{"compound": "ordered In0.5Ga0.5Se", "space_group": "Pm", "system": "two-dimensional crystal, 1 layer", "method": "PBE+D3(BJ)", "electron affinity [eV]": 4.2}
{"compound": "(0 1 0)-oriented HgP4 surface", "space_group": "P2_1/c", "system": "13.0 Å film", "method": "HSE06@PBE", "electron affinity [eV]": 4.2}
{"compound": "(11-20)-oriented ordered Ga0.6Al0.4P surface", "space_group": "R3m", "system": "3.9 Å film", "method": "PBE+D3", "electron affinity [eV]": 3.9}
{"compound": "MgSnP2", "space_group": "I-42d", "system": "(110) surface, 6.3 Å film", "method": "GGA-PBEsol", "electron affinity [eV]": 4.6}
{"compound": "(1 1 0)-oriented Pb4SnSe5 surface", "space_group": "I4/mmm", "system": "12.1 Å film", "method": "vdW-DF-cx", "electron affinity [eV]": 3.5}
{"compound": "zinc-blende GaSb", "space_group": "F-43m", "system": "(110) surface, 11.0 Å film", "method": "GGA-PBE", "electron affinity [eV]": 4.1, "experiment": "electron affinity = 4.06 eV (single crystal, (110) face, photoelectric threshold minus gap)"}
{"compound": "(1 1 0)-oriented chalcopyrite BeSiN2 surface", "space_group": "I-42d", "system": "7.2 Å film", "method": "GGA-PBE", "electron affinity [eV]": 3.7}
{"compound": "WMoS2Se2", "space_group": "Cm", "system": "two-dimensional crystal, 2 layers", "method": "r2SCAN+D3(BJ)", "remark": "doubtful", "electron affinity [eV]": 3.7}
{"compound": "(1 0 0)-oriented orthorhombic LaLuO3 surface", "system": "12.0 Å film", "method": "GGA-PBE", "electron affinity [eV]": 2.1}
{"compound": "(11-20)-oriented ordered Hg0.8Zn0.2Se surface", "space_group": "R3m", "system": "8.5 Å film", "method": "RPBE", "electron affinity [eV]": 4.0}
{"compound": "ZnS", "system": "(10-10) thin film, about 13 Å thick", "method": "GGA-PBEsol", "electron affinity [eV]": 4.0}
{"compound": "(11-20)-oriented AlInO3 surface", "space_group": "R3c", "system": "10.3 Å film", "method": "WC", "electron affinity [eV]": 4.7}
{"compound": "(11-20)-oriented Mg2CdZnO4 surface", "space_group": "R3m", "system": "7.8 Å film", "method": "GGA-PBE", "electron affinity [eV]": 4.5}
{"compound": "Sc2Te3", "space_group": "R-3m", "system": "two-dimensional crystal, 3 layers", "method": "r²SCAN", "electron affinity [eV]": 4.9}
{"compound": "orthorhombic GeSe", "system": "two-dimensional crystal, 2 layers", "method": "rev-vdW-DF2", "electron affinity [eV]": 3.7, "experiment": "GeSe (Pnma): electron affinity = 4.27 eV (ionisation energy less the band gap)"}
{"compound": "(1 1 0)-oriented chalcopyrite CuInSe2 surface", "space_group": "I-42d", "system": "4.1 Å film", "method": "GGA-PBEsol", "electron affinity [eV]": 4.0, "experiment": "CuInSe2 (chalcopyrite, I-42d): electron affinity = 4.58 eV (300 K)"}